Q: What does DFT (LDA) give for Os$_2$Nb$_4$N$_3$ in R3m?
A: The K$_0$ is 334 GPa.

Task: estimate the DFT-r2SCAN result for a (0001) slab of RbCu$_3$Te$_2$ in P-3m1.
Answer: ionization potential (IP) 2.97 eV

Task: estimate the DFT-r2SCAN result for Y$_3$Ni$_{11}$ in Fm-3m.
Answer: largest site-resolved magnetic moment 0.42 Bohr magnetons, magnetic polarization J 0.16 T, magnitude of the spin polarization at the Fermi level 33 % and min(E$_{non}$-FM) − E$_{FM}$ 19 meV per magnetic atom

Q: What does r2SCAN+rVV10 give for KTlBaPt$_2$Ir$_4$B$_7$N$_7$Te$_{12}$ in P3?
A: The cell volume per atom is 22.0 Å³ per atom.

Task: estimate the DFT-r2SCAN result for a (331) slab of LiTiPd$_2$ in Fm-3m.
Answer: surface formation energy 1.46 J m⁻²

Q: What does DFT-r2SCAN give for Ni5PtN2 in Cmmm?
A: The crystal density is 10.53 g/cc, the ΔE vs. competing phases is 75 meV/atom, the cohesive energy E$_c$ is 4.79 eV atom⁻¹ and the electronic density of states at the Fermi level N(E$_F$) is 0.92 per eV per atom.

Task: estimate the r2SCAN+U result for GeMo2O5 in C2/c.
Answer: net spin moment 0.00 Bohr magnetons per atom

Task: estimate the DFT-r2SCAN result for Ga$_3$AlO$_6$ in P-1.
Answer: G 88 GPa and Young's modulus 228 GPa

Task: estimate the DFT-r2SCAN result for MgNiSi in Pnma.
Answer: K$_0$ 118 GPa

Q: What does DFT-r2SCAN give for In$_2$W$_3$O$_{12}$ in Ia-3d?
A: The G is 23 GPa and the Young's modulus is 58 GPa.

Task: estimate the DFT-HSE06 result for Pt2SbAs3 in P21.
Answer: calculated energy band gap 0.11 eV

Q: What does DFT-r2SCAN give for Hf$_3$B$_4$Bi in P-6m2?
A: The mean specific surface energy of the Wulff polyhedron is 0.61 J m⁻², the largest {hkl} Wulff area fraction is 77 % and the elongation of the equilibrium crystal habit is 1.

Task: estimate the DFT-r2SCAN result for Cs$_2$CdZnSc$_2$Se$_3$S$_3$ in Amm2.
Answer: G 20 GPa and Young's modulus 48 GPa

Q: What does DFT-r2SCAN give for GaAlN2 in Pna21?
A: The net spin moment is 0.00 Bohr magnetons per atom.

Task: estimate the DFT-r2SCAN result for a (10-1) slab of MgTiV$_2$O$_8$ in C2/m.
Answer: surface formation energy 0.62 J m⁻²

Q: What does DFT-r2SCAN give for VCr$_2$C$_2$H in P-3m1?
A: The cell volume per atom is 8.5 Å³ per atom.

Q: What does DFT-r2SCAN give for La$_2$Th$_3$Ge$_5$ in R-3m?
A: The G is 33 GPa and the Young's modulus is 86 GPa.

Task: estimate the DFT-r2SCAN result for TaCo in Cmcm.
Answer: largest site-resolved magnetic moment 0.82 Bohr magnetons, magnetic polarization J 0.00 T, magnitude of the spin polarization at the Fermi level 0.00 % and min(E$_{non}$-FM) − E$_{FM}$ -13 meV per magnetic atom

Q: What does DFT-r2SCAN give for K$_8$W$_3$S$_7$ in R-3?
A: The cell volume per atom is 25.3 Å³ per atom.

Task: estimate the DFT-HSE06 result for TlAg2Zn2(AsO4)3 in I41/acd.
Answer: calculated E$_g$ (direct) 1.30 eV and calculated SOC-corrected band gap 1.23 eV

Q: What does DFT-r2SCAN give for Y$_2$Si$_4$N$_7$ in Cm?
A: The enthalpy of formation is -1.45 eV atom⁻¹.

Q: What does DFT-HSE06 give for chalcopyrite CuGaSe$_2$ in I-42d?
A: The calculated energy band gap is 1.35 eV.
In the lab, CuGaSe2 (I-42d) shows a band gap of 1.6 eV.

Q: What does HSE06+D3 give for Cs3BaSiAsS3 in P1?
A: The calculated E$_g$ (direct) is 2.56 eV, the calculated SOC-corrected band gap is 2.53 eV, the crystal density is 4.33 g/cc and the ΔE vs. competing phases is 138 meV/atom.

Q: What does DFT-r2SCAN give for rock salt CoO?
A: The enthalpy of formation is -1.07 eV atom⁻¹.
When CoO (Fm-3m) is measured, the formation enthalpy is -1.233 eV/atom.

Task: estimate the r2SCANh result for Li$_7$BiSe$_2$ in Ibam.
Answer: calculated E$_g$ (direct) 2.20 eV, calculated SOC-corrected band gap 1.69 eV, crystal density 3.76 g/cc and ΔE vs. competing phases 43 meV/atom

Q: What does r2SCAN+rVV10 give for the (001) surface of AgBi2O2(PO4) in P21?
A: The surface formation energy is 0.47 J m⁻².

Q: What does DFT-r2SCAN give for the (116) surface of MgGeAs2 in I-42d?
A: The surface formation energy is 0.74 J m⁻².

Q: What does r2SCAN+rVV10 give for Sr$_2$Ta$_2$O$_7$ in Cmcm?
A: The cell volume per atom is 13.9 Å³ per atom.
Measurements on Sr2Ta2O7 (Cmc21) find a volume of 13.84 Å³/atom (diffraction).

Task: estimate the r2SCAN+rVV10, against HSE06's band edges result for F on O's site in Sb2O3 in P21/c.
Answer: depth of the impurity donor level below the bottom of the conduction band 1.06 eV, acceptor ionization energy 2.88 eV and distance of the deepest charge transition level from the closer band edge 1.06 eV

Q: What does r2SCAN+rVV10 give for Cu$_2$MgI$_4$ in P-3m1?
A: The enthalpy of formation is -0.63 eV atom⁻¹.

Task: estimate the DFT-r2SCAN result for PtCuAs4 in P21/c.
Answer: K$_0$ 115 GPa

Task: estimate the r2SCAN+rVV10 result for MgNiGa$_2$ in Cmcm.
Answer: enthalpy of formation -0.34 eV atom⁻¹